Computed values

[HSE06] Rh3Cu2 (R-3m): volume = 13.0 Å³/atom
[r2SCAN] Br4 Mn1 Rb2 (Fmmm), under uniaxial strain of -1% in the [001] direction: volume = 34.3 Å³/atom
[r2SCAN+rVV10] cadmium selenide (P6₃/mmc): volume = 27.3 Å³/atom [lab value: CdSe (P63mc): volume 28.05 Å³/atom (diffraction)]
[r2SCAN] Al1 As1 Ba1 O8 P1 (P3m1): volume = 14.2 Å³/atom
[r2SCAN+D3(BJ)+SOC] C2 F3 N1 (P2₁/c), under 1.5 GPa pressure: volume = 12.6 Å³/atom
[rVV10] Bi1 Cr1 I6 (C2): volume = 39.2 Å³/atom
[GFN1-xTB (tight binding)] Pb2 Se1 Te1 (Fd3̄m): volume = 27.9 Å³/atom
[PBEsol] Pd3InSn2 (P6/mmm): volume = 20.0 Å³/atom